Computed values

## gas-phase reaction AsI3 → AsI2 + I
CCSD(T)//PBE0-D3(BJ) results
DH_298 (bond dissociation enthalpy): 176.2 kJ mol⁻¹

## the reaction SiH2I* → SiH2* + I* on Mo(110)
harmonic transition-state theory on optB88-vdW//rev-vdW-DF2 results
remark: the same calculation in rev-vdW-DF2 missed its lab check on barriers; the saddle is mainly another motion than the bond's breaking
log10 k_fwd (s⁻¹) at 200 °C: 8.8
log10 k_fwd (s⁻¹) at 300 °C: 9.4
log10 k_fwd (s⁻¹) at 400 °C: 9.8
lg(k_rev/s⁻¹) at 300 °C, site-normalised, unit coverages: -4.0

## β-Ga2O3 in C2/m, interstitial N, charge 0, spin 1/2, about C1 symmetry, nucleus: O with 1 N at 1.32 Å and 1 Ga at 1.90 Å, 1.32 Å from the atom with the most spin
HSE06 results
principal component of A(¹⁷O) with the smallest absolute value: 16.7 MHz
¹⁷O HFC principal value A_ii (second largest in magnitude): 19.2 MHz
¹⁷O principal hyperfine coupling constant (largest in magnitude): -119 MHz
A_iso^core(¹⁷O): 36.2 MHz

## clean Si(001)-(2×1) surface with rebonded SB step edges, reaction AsH3(g) → AsH2* + H* (dissociative adsorption) at the two atoms of the upper terrace's last dimer (bare Si and bare Si), lateral cell area of 4.73 nm²
transition-state theory on rev-vdW-DF2//r²SCAN+rVV10 results
remark: r2SCAN+rVV10 missed its lab check on barriers; the steps were kept buckled, though a level form with spins is lower in some methods
log10 r (r in s⁻¹ per free site), from the gas phase at 1 Torr and 400 °C: 3.4
log10 r (r in s⁻¹ per free site), from the gas phase at 1 Torr and 600 °C: 3.2
log10 r (r in s⁻¹ per free site), from the gas phase at 1 Torr and 800 °C: 3.2
log10 r (r in s⁻¹ per free site), from the gas phase at 1 Torr and 1000 °C: 3.2
log10 of the rate constant in s⁻¹ from the adsorbed state at 400 °C: 9.3
log10 of the rate constant in s⁻¹ from the adsorbed state at 600 °C: 10.1

## α-cristobalite SiO2(101) with 4.9 single silanols per nm², Cl atom (in Cl3HMoO; bonded to Mo; one of 3 alike) of the adsorbed product of the step O-MoCl4* + H2O → O-MoCl3(OH)* + HCl (earlier: MoCl5 binds at O-H and loses Cl as HCl), coverage 0.61 per nm²
r²SCAN+rVV10 results
remark: the product may have lower forms
internuclear distance of the chlorine-molybdenum bond: 2.28 Å
vertical offset Δz from the highest non-H atom of the pre-adsorption surface: 1.4 Å

## wurtzite AlN alloyed with Lu at 33.3% of the cation sites, (0001) film, 0% biaxial strain, one Al32Lu16N48 SQS
r²SCAN+rVV10 results
crystallographic density: 6.181 g/cm3
effective polar phonon frequency normal to the c axis: 582 cm^-1
effective polar phonon frequency along the c axis: 484 cm^-1

## wurtzite GaN with B on 16.7% of the cation sites, stress-free, one quasi-random Ga40B8N48 cell, single domain
LDA results
remark: not checked against measurements; functionals disagree widely
stress-form piezoelectric constant (e33): -1.14 C/m²

## amorphous HfO2 surface bearing 6.7 OH groups per nm², tetrakis(tert-butoxo)hafnium adsorbed on a full inhibitor layer of trimethoxy(propyl)silane (bound by Si(nPr)(OMe)3 + H* → SiC5H13O2* + CH4O; 2.5 per nm²), cell footprint 1.19 nm², gas pressure set to 10 Pa
transition-state theory on rev-vdW-DF2//r²SCAN+rVV10 results
remark: not checked against measurements; crowded by its periodic images; one patch of a glass that a learned potential made; with estimated vibrations
lg θ_eq for molecular adsorption at 250 °C, with no reactions considered: -10.1

## Zr in place of one Mo atom 5.0 Å below the Si-terminated tetragonal MoSi2(112) surface
BEEF-vdW on rescaled rev-vdW-DF2 geometries results
remark: the same calculation in rev-vdW-DF2 missed its lab check on pure metals
substitution energy of Zr for Mo relative to bulk Zr and bulk Mo: 1.21 eV

## amorphous silicon oxycarbide with 9% C and no H (modelled as Si42C10O64), reaction Si-C + H2O → Si-OH + H-C of one molecule with one Si-C bond, at one 1.89 Å bond picked as typical, with the attacked Si bonded to 2 O and 2 C, and the leaving C to 4 Si at angles of 84°, 103° and 112° to the bond
rev-vdW-DF2 on r²SCAN+rVV10 geometries results
remark: barely checked against measurements; the glass is a bond-switching model; probably about 0.2 eV too low, to judge by coupled cluster on molecules
transition state energy E_TS (referenced to the free gas and pristine glass): 2.53 eV
activation energy relative to the molecule's lowest-energy state next to the bond: 2.37 eV

## the reaction cyclo[CCCCHCHCH]* → CCHCHCHCC* on Ir(211)
harmonic transition-state theory on RPBE//rev-vdW-DF2 results
log10 k_fwd (s⁻¹) at 200 °C: 0.9
log10 k_fwd (s⁻¹) at 300 °C: 3.0
log10 k_fwd (s⁻¹) at 400 °C: 4.5
base-10 logarithm of the reverse reaction rate constant in s⁻¹ at 300 °C: 3.6

## gaseous Mo(NtBu)2(NMe2), name: bis(tert-butylimido)(dimethylamido)molybdenum
binary-encounter-Bethe (BEB) theory on Hartree-Fock orbitals with an ωB97M-V threshold results
remark: not checked against measurements; Hartree-Fock's electronic state may differ from DFT's
total electron impact ionisation cross-section at 8 eV: 0.161 Å²
total electron impact ionisation cross-section at 10 eV: 0.592 Å²
total electron impact ionisation cross-section at 12 eV: 1.62 Å²
total electron impact ionisation cross-section at 15 eV: 4.44 Å²
total electron impact ionisation cross-section at 20 eV: 12.3 Å²
total electron impact ionisation cross-section at 30 eV: 24.1 Å²

## the aqueous equilibrium [Zr(OH)4(H2O)2] + NH2OH ⇌ [Zr(NH2O)(OH)3(H2O)2] + H2O, ligand, in any protonation state: hydroxylamine
r²SCAN-D4/SMD//B3LYP-D4 with no outer waters results
remark: not checked against measurements, and ωB97M-V/SMD's mean absolute error on binding constants is 8.1 log units
log10 equilibrium constant (25 °C): 2.6

## orthorhombic CaPdCd2 in Pnma, c < a < b setting
r2SCAN results
cell length a: 7.974 Å
lattice parameter b: 8.093 Å
c-axis length: 5.538 Å
measured: a = 7.946, b = 8.095, c = 5.547 Å (single crystal, single-crystal X-ray diffraction, on the paper's own axes)

## non-crystalline Si3N4 with 4.3 surface NH2 and 4.3 surface NH per square nanometer, Mo(CO)6 adsorbed on a full inhibitor layer of CF3COOH (bound by CF3COOH + NH2* → C2O2F3* + NH3; 3.4 per nm²), slab cell with a surface area of 1.16 nm²
HSE06-D3(BJ)//r²SCAN+rVV10 results
remark: not checked against measurements; one patch of a glass that a learned potential made; the slab has a lower form
molecular E_ads, negative for exothermic adsorption: -0.48 eV

## w-AlN, Re-on-Al substitution (Re_Al), charge state 0, orientational average
PBEsol (partly with r²SCAN force constants) + T-matrix and Boltzmann transport results
remark: the same calculation in r2SCAN missed its lab check
phononic thermal conductivity at 300 K with 1 × 10¹⁷ defects per cubic centimeter: 309 W m⁻¹ K⁻¹
phonon thermal conductivity at 300 K and a defect density of 1 × 10¹⁸ cm⁻³: 287 W m⁻¹ K⁻¹
κ_lat(300 K) at a defect concentration of 1×10¹⁹ cm⁻³: 210 W m⁻¹ K⁻¹
lattice heat conductivity for 1 × 10²⁰ defects per cubic centimetre at 300 K: 90.8 W m⁻¹ K⁻¹
lattice thermal conductivity at 300 K for a defect concentration of 1 × 10²¹ cm⁻³: 23.7 W m⁻¹ K⁻¹